Compound, Space group, System, Theory, Theoretical band gap [eV], experimental value
HfMoC2, No. 194, -, HSE06, 0.0, -
CaHgAsCl, R-3m, -, HSE06+D3(BJ), 0.6, -
CdMg3S2Te2, No. 6, "biaxial ε_∥ = +0.75%, (001) plane", HSE06, 1.9, -
15R-ZnS, No. 160, "-4.5% [1-100] uniaxial strain, lateral dimensions fixed", HSE06, 3.5, "unstrained ZnS (F-43m): band gap = 3.7 eV (295 K, optical transmission)"
GeS2, No. 122, "biaxial ε_∥ = +3%, (001) plane", HISS, 4.4, unstrained GeS2 (phase not stated): band gap = 3.4 eV
AgSb, No. 11, -, HISS, 0.0, -
ordered CdSe0.5Te0.5, No. 31, -, r2SCAN, 0.9, -
ZrS2, No. 166, under an applied pressure of 0.5 GPa, vdW-DF-C09, 0.4, ZrS2 (phase not stated) at ambient pressure: band gap = 1.68 eV (indirect)
InGa3NP2As, No. 25, "(001) in-plane biaxial strain of +3%, no out-of-plane cell relaxation", evGW0@r²SCAN, 0.5, -
BaAuO2, No. 12, -, HSE06, 2.7, -
NaCuZnSnSe4, No. 82, -, HSE06, 1.3, -
WNi3Ga2, P4/mmm, -, WC+SOC, 0.0, -
LiScRhAs, No. 216, fixed LiScRhSb cell, HSE06, 0.2, -
KTlTeSe4, Cm, -, HSE06, 1.3, -
In3Al2PSb4, No. 160, -, sX-LDA, 0.0, -
CoNi, No. 166, -, HISS, 0.0, -
HfThF8, I-4m2, -, CAM-B3LYP+SOC, 12.5, -
Ag2Al2S3Se, C2, -, M06-SX, 3.1, -
Ir3ZnGa2, No. 123, -, vdW-DF, 0.0, -
YZrInAl, No. 99, -, MS-B86bl, 0.0, -
Na2YBiTe3Se, No. 6, -, optB86b-vdW, 1.5, -
Ga3Al2Sb5, Imm2, -, HSE06, 1.3, "Al0.4Ga0.6Sb (alloy, F-43m): band gap = 1.16 eV (300 K, cast ingot, p-type 8.6e17 to 2.8e18 cm-3, optical)"
PtBr2, No. 14, -, LC-ωPBE, 8.0, -
AgAlO2, No. 194, "biaxial ε_∥ = -1.5%, (11-20) plane", HSE06, 3.0, "unstrained AgAlO2 (β, cristobalite type): band gap = 2.83 eV"
TeO2F2, Pmm2, on the lattice of WO2F2, HSE06, 1.0, -
BaSe2, I4/mcm, -, HSE06, 1.7, -
ThTlInF6, No. 174, -, r2SCAN, 2.8, -
AgSbSe3, No. 63, -, PBEsol, 0.0, -
GaAl2P2Sb, No. 44, fixed GaAl2P2As cell, evGW0@r²SCAN, 1.6, -
GaAl2BN4, No. 121, "biaxial ε_∥ = -2%, (001) plane", r²SCANh, 4.5, -
Pb5CdS5Se, No. 156, "+2% [0001] uniaxial strain, lateral dimensions fixed", LDA, 0.6, -
HgSb2Se2Cl2, No. 12, "biaxial ε_∥ = +0.8%, (001) plane", HSE06, 1.3, -